Simulation summary

Q: What does r2SCAN give for Bi on the Cd site (Bi_Cd) in BeCdGe2As4 (No. 82) (on 1 of 5 sublattice sites)?
A: The lattice constant a is 5.714 Å, the lattice constant c is 11.24 Å, the mean distance from the doped site to its 4 nearest neighbours is 2.818 Å and the change in volume per atom is 2.268 %.

Q: What does HSE06 give for ordered Mg0.4Cd0.6Te (No. 119)?
A: The calculated band gap is 2.12 eV.
As measured, Mg0.4Cd0.6Te (alloy, F-43m) has a band gap of 2.35 eV (film, 5 K).

Task: estimate the PET-MAD-S 1.6 (machine-learned potential) result for a (11-20)-oriented MgZn3SSe3 surface (No. 156) (9.9 Å thick film).
Answer: surface energy 0.40 J/m2

Task: estimate the r2SCAN result for a neutral In-on-V antisite (3-fold site) in V3InC2 (P63/mmc) (48-atom cell).
Answer: density of states within about 0.4 eV of the Fermi level 0.577 states/eV per atom

Q: What does HSE06 give for Ga on the Si site (Ga_Si) (site 3 of 4) in SiO2 (No. 14) (on 1 of 16 sublattice sites) (remark: doubtful: the cell isn't fully relaxed)?
A: The substitution energy is 6.36 eV.

Task: estimate the BEEF-vdW result for Ge substituting for Si in HfNi2Si2 (I4/mmm) (1 in 18).
Answer: density of states within about 0.4 eV of the Fermi level 0.543 states/eV per atom

Task: estimate the r2SCAN result for SrAuBi (P-6m2).
Answer: volume 30.7 Å³/atom
Experiment gives SrAuBi (P63/mmc) a volume of 28.80 Å³/atom (diffraction).

Q: What does HSE12 give for a neutral P interstitial in Sc8P3Te3S (R-3m) (30-atom cell)?
A: The density of states within about 0.4 eV of the Fermi level is 0.333 states/eV per atom.

Q: What does LDA give for SrLaO4 (No. 12) (remark: doubtful: it includes the strain energy of another functional's geometry)?
A: The energy of formation is -2.63 eV/atom.

Task: estimate the optB88-vdW result for a (10-10)-oriented CaCuSn surface (No. 189) (6.4 Å thick film).
Answer: work function 2.33 eV

Q: What does LDA give for a (10-10) film of Ca3RhIn3Ge2 (about 13 Å thick (on the ordered crystal's own axes))?
A: The work function is 2.95 eV.

Q: What does LDA give for a (100)-oriented ordered Ga0.5Al0.5N surface (No. 29) (5.4 Å thick film)?
A: The electron affinity is 3.69 eV.